When orthorhombic lutetium oxide (Cmcm) ((010) biaxial strain, ε = -3%) is calculated with r2SCAN, the cell volume per atom is 12 A^3/atom. In the lab, unstrained Lu2O3 (I213) shows a volume of 14.02 Å³/atom (diffraction).
When MgZr4N5 (Immm) (+1.5% biaxial strain in the (001) plane) is calculated with r2SCAN+SOC, the cell volume per atom is 12 A^3/atom.
We ran EAM (force field) on monoclinic TiZrNi₂ (C2/m) (at 5 GPa) (remark: doubtful: it relaxed to a cell whose proportions differ from the given one's by over 8%) and found that its cell volume per atom is 14 A^3/atom.
We ran SevenNet-0 (machine-learned potential) on inverse Heusler CoMn₂Ge (F4̄3m) ((001) biaxial strain, ε = -2.25%) and found that its cell volume per atom is 12 A^3/atom.